Sc2Br2Cl in C2/m, No. 12 by Meep, on r2SCAN with the gap of HSE06 => wire-grid extinction ratio at 193 nm 21.6 dB, wire-grid transmittance at 193 nm 36 %
MoTi in Pm-3m, No. 221 by r2SCAN => volume 15.7 Å³ per atom
Bi2LaO4Cl in P4/mmm, No. 123 by HSE06 => calculated band gap 2.17 eV [expt.: Bi2LaO4Cl (P21/c): band gap = 2.79 eV (powder, optical absorption edge)]
CdHg2MgTe4 in I-42m, No. 121, temperature: 300 by Boltzmann equation in the hybrid HSE06 => mean lattice thermal conductivity at 300 K by the Boltzmann equation in HSE06 1.26 W/(m K), lattice thermal conductivity in its worst direction at 300 K by the Boltzmann equation in HSE06 1.05 W/(m K), ratio of the best direction's lattice thermal conductivity to the worst's at 300 K by the Boltzmann equation in HSE06 1.30, mean width of the phonons, as a share of their frequency, at 300 K by the Boltzmann equation in HSE06 3.80 %, share of the lattice thermal conductivity that is tunnelling between modes at 300 K by the Boltzmann equation in HSE06 6.00 %
tetragonal BaO2 by r2SCANh => calculated band gap 3.50 eV
Sr5P8 in C2/m by r2SCAN+rVV10 => shear modulus 35 GPa, Young's modulus 86 GPa
SnIn2Se in I-42d, No. 122 by r2SCAN+rVV10 => density 5.45 g/cm³, energy above competing phases 54 meV/atom, cohesive energy 3.15 eV/atom
Ce3SbTe2 in Immm, No. 71 by r2SCAN+rVV10 => density 6.65 g/cm³, energy above competing phases -6 meV/atom, cohesive energy 5.08 eV/atom, states at Fermi level 0.81 per eV per atom